Computed values

A-type O<sub>3</sub>Sc<sub>2</sub> / hybrid DFT (HSE06) / calculated band gap 5.14 eV [experiment: O3Sc2 (Ia-3): band gap 5.7 eV]
Au<sub>2</sub>I<sub>2</sub>PTe<sub>3</sub> (Pm, #6) / DFT-PBE / calculated band gap 0.00 eV
ordered Sn<sub>0.25</sub>Si<sub>0.75</sub>O<sub>2</sub> (P3m1, #156), on the lattice of GeSi3O8 / DFT-PBEsol / calculated band gap 3.88 eV
Co2MoVP4 (P-6m2), +1.5% uniaxial strain along [0001] / DFT (LDA) / calculated band gap 0.00 eV
Si2GeO6 (C2) / RPBE / calculated band gap 4.31 eV
CNNbZr (P4/mmm, #123), -1.5% uniaxial strain along [001], other dimensions held / WC / calculated band gap 0.00 eV
BiZn (Pbca, #61), +4.5% biaxial strain in the (001) plane / DFT (r2SCAN) / calculated band gap 0.00 eV
sinoite (N<sub>2</sub>OSi<sub>2</sub>), +3% biaxial strain in the (001) plane / GW (G₀W₀@PBE) / calculated band gap 6.67 eV
perovskite RbMnF3 (Pm-3m) / DFT-PBE / calculated band gap 3.09 eV
ordered CdSe<sub>0.5</sub>Te<sub>0.5</sub> (R-3m, #166), +2.4% uniaxial strain along [0001] / DFT-PBE / calculated band gap 0.00 eV
ordered Ge<sub>0.25</sub>Si<sub>0.75</sub> (P-4m2, #115) / vdW-DF-cx / calculated band gap 0.35 eV
GeSiSn (C2/m, #12) / PBEsol+SOC / calculated band gap 0.00 eV
ordered CaTi<sub>0.5</sub>Zr<sub>0.5</sub>O<sub>3</sub> (P4/mmm, #123), at 8 GPa / hybrid DFT (HSE06) / calculated band gap 4.00 eV
ordered Sn<sub>0.5</sub>Ge<sub>0.5</sub>N (Ima2, #46), +3% biaxial strain in the (010) plane / GW (G₀W₀@PBE) / calculated band gap 1.65 eV
WZ InP / HSE06@PBE / calculated band gap 1.14 eV [experiment: InP (P63mc): band gap 1.42 eV (nanostructure, 300 K, photoluminescence)]
Au2PbP2 (Cmcm), -0.75% biaxial strain in the (010) plane / DFT (r2SCAN) / calculated band gap 0.00 eV